{"formula": "BaNiO2", "sg": "Cmcm", "xc": "DFT (r2SCAN)", "theoretical direct band gap [eV]": 0.85}
{"formula": "Ga4GeSb2Te", "sg": "I-42m", "xc": "hybrid DFT (HSE06)", "theoretical direct band gap [eV]": 0.91, "theoretical band gap in the presence of spin-orbit coupling [eV]": 0.68}
{"formula": "CaGa4O7", "sg": "C2/c", "xc": "hybrid DFT (HSE06)", "theoretical direct band gap [eV]": 4.52}
{"formula": "BaSrO2", "sg": "R-3m", "xc": "hybrid DFT (HSE06)", "theoretical direct band gap [eV]": 3.98}
{"formula": "keutschite (AgCu2AsS4)", "xc": "hybrid DFT (HSE06)", "theoretical direct band gap [eV]": 1.20, "theoretical band gap in the presence of spin-orbit coupling [eV]": 1.20}
{"formula": "Sc6TeO12", "sg": "R-3", "xc": "hybrid DFT (HSE06)", "theoretical direct band gap [eV]": 5.41}
{"formula": "Rb2MoSe4", "sg": "Pnma", "xc": "r²SCAN+rVV10", "theoretical direct band gap [eV]": 1.13}
{"formula": "Ag4SiO4", "sg": "P42/n", "xc": "DFT (r2SCAN)", "theoretical direct band gap [eV]": 1.47}
{"formula": "Sr2Al2SiO7", "sg": "P-421m", "xc": "r²SCAN+rVV10", "theoretical direct band gap [eV]": 5.09, "measured": "optical gap = 5.72 eV (tetragonal, powder, host absorption edge, undoped, diffuse reflectance)"}
{"formula": "CuMg2GaSe4", "sg": "Pmn21", "xc": "r²SCAN+rVV10", "theoretical direct band gap [eV]": 1.53}
{"formula": "Ba7Al16SnO32", "sg": "P3", "xc": "r²SCAN0", "theoretical direct band gap [eV]": 6.25, "ρ_calc [g/cm^3]": 4.10, "formation energy with respect to competing phases [meV/atom]": 25}
{"formula": "BaP2", "sg": "P21/c", "xc": "hybrid DFT (HSE06)", "theoretical direct band gap [eV]": 1.15, "theoretical band gap in the presence of spin-orbit coupling [eV]": 1.15}
{"formula": "Na2Nb4O11", "sg": "Cc", "xc": "hybrid DFT (HSE06)", "theoretical direct band gap [eV]": 4.44, "measured": "Na2Nb4O11 (C2/c): band gap = 3.6 eV (powder)"}
{"formula": "BiSnSe2Br", "sg": "Pnma", "xc": "hybrid DFT (HSE06)", "theoretical direct band gap [eV]": 1.43, "theoretical band gap in the presence of spin-orbit coupling [eV]": 0.85}
{"formula": "Ga2SnTe", "sg": "I-42d", "xc": "r²SCANh", "theoretical direct band gap [eV]": 0.75, "theoretical band gap in the presence of spin-orbit coupling [eV]": 0.57, "ρ_calc [g/cm^3]": 5.39, "formation energy with respect to competing phases [meV/atom]": 33}
{"formula": "CsBiGeS4", "sg": "P21/c", "xc": "hybrid DFT (HSE06)", "theoretical direct band gap [eV]": 2.76}
{"formula": "Cs2Au2SnS4", "sg": "Fddd", "xc": "hybrid DFT (HSE06)", "theoretical direct band gap [eV]": 3.09, "theoretical band gap in the presence of spin-orbit coupling [eV]": 2.86}
{"formula": "Y4PtO4(PO4)3", "sg": "P1", "xc": "hybrid DFT (HSE06)", "theoretical direct band gap [eV]": 2.07}
{"formula": "Ba3Fe3SbSi2O14", "sg": "P321", "xc": "hybrid DFT (HSE06)", "theoretical direct band gap [eV]": 4.34, "ρ_calc [g/cm^3]": 4.89, "formation energy with respect to competing phases [meV/atom]": -17}
{"formula": "BiMoO4", "sg": "P21/c", "xc": "hybrid DFT (HSE06)", "theoretical direct band gap [eV]": 1.39}
{"formula": "CuAl3As2Te2", "sg": "P-4m2", "xc": "hybrid DFT (HSE06)", "theoretical direct band gap [eV]": 1.59, "theoretical band gap in the presence of spin-orbit coupling [eV]": 1.44, "ρ_calc [g/cm^3]": 4.53, "formation energy with respect to competing phases [meV/atom]": 17}
{"formula": "MoTeSe", "sg": "P-3m1", "xc": "hybrid DFT (HSE06)", "theoretical direct band gap [eV]": 1.65, "theoretical band gap in the presence of spin-orbit coupling [eV]": 0.88}
{"formula": "Pb(SO3)2", "sg": "Pa-3", "case": "no spin", "xc": "hybrid DFT (HSE06)", "theoretical direct band gap [eV]": 2.59, "ρ_calc [g/cm^3]": 4.40}
{"formula": "RbAgZrTe3", "sg": "P21/m", "xc": "hybrid DFT (HSE06)", "theoretical direct band gap [eV]": 0.80, "theoretical band gap in the presence of spin-orbit coupling [eV]": 0.57}